Calculated properties

DFT (PBEsol) run on AlGa5P3As3 in Cm, No. 8, +1% axial strain in the [100] direction finished: electron effective mass = 0.10 electron masses
DFT-LDA run on O'3-NaNiO2 in C2/m, -3.6% biaxial strain in the (001) plane, other dimensions held finished: density of states within about 0.2 eV of the Fermi level = 0.306 states/eV per atom, mean Fermi velocity = 1.424 10⁵ m/s, spin polarisation near the Fermi level = 79.89 %, largest spin moment on one atom = 0.691 μB; vs lab value: unstrained NaNiO2 (monoclinic Jahn-Teller distorted layered structure, C2/m): ordered moment 1 μB (powder, for Ni, neutron diffraction)